Crystal; Space group; System; experiment; Method; Remark; Computed VBM–CBM gap [eV]
orthorhombic MgCrAlO4; Imma; -; -; HSE06 hybrid DFT; doubtful; 2.21
hexagonal Nb2Co3Ge; P63/mmc; -; -; HSE06 hybrid DFT; -; 0.00
perovskite LuGaO3; -; (100) slab, d_slab = 11.0 Å; -; DFT (PBEsol); -; 2.57
tetragonal Pt2PdCu3; P4/mmm; -; -; DFT (PBEsol); -; 0.00
tetragonal MoCu4; I4/mmm; -; -; HSE06 hybrid DFT; -; 0.00
cubic ordered W0.5Mo0.5; Fd-3m; (111) slab, d_slab = 10.9 Å; -; TM; -; 0.00
Ti2NbCo3; Imma; (001) surface, 17.6 Å film; -; HSE06 hybrid DFT; -; 0.00
Sc2ZrIn; -; (100)-cut slab, t_film ≈ 13 Å, surface ∥ parent {110}_tet, Ti replacing the outermost Sc; -; HSE06 hybrid DFT; -; 0.00
orthorhombic RhPd5; Cmmm; -; -; r2SCAN+D3(BJ)-ATM; -; 0.00
hexagonal HfPdIn; P-62m; -; -; r2SCAN-L; -; 0.00
orthorhombic Sc2InN; Cmcm; (001) slab, d_slab = 6.7 Å; -; r2SCAN meta-GGA; -; 0.00
tetragonal Mg3CdTa2Pd18; I4mm; -; -; HSE06 hybrid DFT; -; 0.00
cubic cesium silver bismuth bromide; -; -; band gap 1.95 eV (double perovskite, diffuse reflectance); PBEsol+D3; -; 1.15
monoclinic AlGa5Si6P6; Cm; -; -; HSE06 hybrid DFT; -; 1.66
rhombohedral InGaNAs; R3m; (11-20) slab, d_slab = 7.4 Å; -; HSE06 hybrid DFT; -; 0.86
UPt3; P63/mmc; (0001) surface, 7.4 Å film; bulk UPt3 (P63/mmc): band gap 0 eV (a metal, no gap); HISS; -; 0.00
rhombohedral Ta7Cr6; R-3m; (10-11) slab, d_slab = 4.2 Å; -; HSEsol; -; 0.00
Zr2AuGe2; P4/mbm; (100) surface, 10.2 Å film; -; HSE06 hybrid DFT; -; 0.00
monoclinic MgMn2Cl6; C2/m; two-dimensional crystal, 2 ML; -; vdW-DF2; not the ground state; 1.71
rhombohedral Pb2CdSnTe4; R3m; (11-20) slab, d_slab = 8.9 Å; -; HISS; -; 1.31
Ti3NbC2N2; R3m; (11-20) surface, 4.6 Å film; -; HSE06 hybrid DFT; -; 0.00
orthorhombic Ba3CaTeSe3; Amm2; -; -; M06; -; 3.25
rhombohedral Li2YO6I; R-3; (11-20) slab, d_slab = 10.3 Å; -; SG4; -; 1.57
monoclinic Cu2In2Sb; C2/m; -; -; HSE06 hybrid DFT; -; 0.00
tetragonal Nb3Ni2; I4/mmm; (110) slab, d_slab = 4.5 Å; -; DFT (PBEsol); -; 0.00
BaCuSi; P4/nmm; (100) surface, 6.2 Å film; -; HSE12+SOC; -; 0.00
tetragonal ZnAl; P4/nmm; (100) slab, d_slab = 7.0 Å; -; HSE06 hybrid DFT; -; 0.00
Ta3V3Rh2; R32; (10-10) surface, 10.0 Å film; -; r2SCAN meta-GGA; -; 0.00
trigonal FeCo8Ni3; P-31m; (10-10) slab, d_slab = 11.1 Å; -; HSE06 hybrid DFT; -; 0.00
BaIr4Ge6; I-42m; (001) surface, 9.0 Å film; -; HSE06 hybrid DFT; -; 0.00
tetragonal ZrPd2Zn2; P4/mbm; (100) slab, d_slab = 11.0 Å; -; HSE06 hybrid DFT; -; 0.00
orthorhombic indium(III) sulfide (In2S3); Imm2; (110) slab, d_slab = 11.2 Å; bulk In2S3 (β, I41/amd): band gap 2.0 eV (direct); HISS; -; 3.27